formula, symmetry, case, method, result, measured
Ni2FeO2(BO3) ludwigite, -, -, r2SCAN+U, V/N 9.4 Å³ per atom, volume 9.38 Å³/atom (diffraction)
SrCr(BO3)2, "R-3, rhombohedral", -, r2SCAN+rVV10, calculated direct gap E_g^dir 0.34 eV, -
Co2GaAl4, "Cmcm, orthorhombic", -, r²SCAN, energy relative to competing phases 18 meV atom⁻¹; cohesive energy E_c 4.17 eV/atom; DOS at the Fermi level 0.13 per eV per atom, -
TlMo2Cl7, P-1, -, r2SCAN+rVV10, largest atomic magnetic moment 1.57 μB; μ_0M_s 0.00 T, -
AuAsF8, "P-1, triclinic", -, r2SCAN+D4, energy relative to competing phases 5 meV atom⁻¹, -
cadmium titanate, "R3c, rhombohedral", "gap: HSE06, wavelength: 589, thickness: 500", "r2SCAN with independent particles and HSE06's gap, at 589 nm", refractive index at 589 nm (for photon energies below the direct gap) 2.36; birefringence Δn at 589 nm for a photon energy below the direct gap 0.129, -
CsCuCl2, "I4/mcm, tetragonal", -, HSE06, calculated energy band gap 4.33 eV, -
Li2ZrAs2, "P-3m1, trigonal", -, r²SCAN, volumetric mass density 4.54 g/cm³; DOS at the Fermi level 0.06 per eV per atom, -
KCuS, "Pnma, orthorhombic", -, DD-r2SCANH with spin-orbit coupling, calculated energy band gap 3.95 eV, -
BaGa2Se4, "Cccm, orthorhombic", -, r²SCAN, volumetric mass density 4.78 g/cm³; energy relative to competing phases -47 meV atom⁻¹; cohesive energy E_c 3.83 eV/atom, "density 4.78 g/cm³ (SrAl2Se4 type, directly measured density)"
YInTe2, "R3m, rhombohedral", -, r2SCAN+rVV10, E_form -1.12 eV/atom, -
Li3Ni4PtGa2, "R-3m, rhombohedral", -, r²SCAN, E_form -0.36 eV/atom, -